| Compound | Space group | System | Theory | Result | observed |
|---|---|---|---|---|---|
| TiCo2Si6 | P-3m1, No. 164 | - | PBEsol | D(E) averaged from about 0.2 eV below to about 0.2 eV above E_F 0.355 states/eV per atom | - |
| C14 Laves phase TiCr2 | - | under biaxial strain of -3% in the (0001) plane, other dimensions fixed | MS1 | D(E) averaged from about 0.4 eV below to about 0.4 eV above E_F 0.701 states/eV per atom; energy difference ΔE with respect to the unstrained lattice 39.52 meV atom⁻¹; average in-plane stress (σ_xx + σ_yy)/2 (tensile > 0) -16.61 GPa | - |
| ICl3 | P-1, No. 2 | - | rev-vdW-DF2 | atomic volume 29.8 Å³/atom | volume 30.47 Å³/atom (diffraction) |
| FeTeCl7 | P1, No. 1 | - | r2SCAN0 | theoretical E_g 4.33 eV | - |